When GaAs0.6P0.4 (alloy, F-43m) is measured, the band gap is 1.91 eV (300 K).
Task: estimate the r2SCAN result for Ga5P2As3 [Imm2, No. 44].
Answer: calculated minimum direct band gap 1.462 eV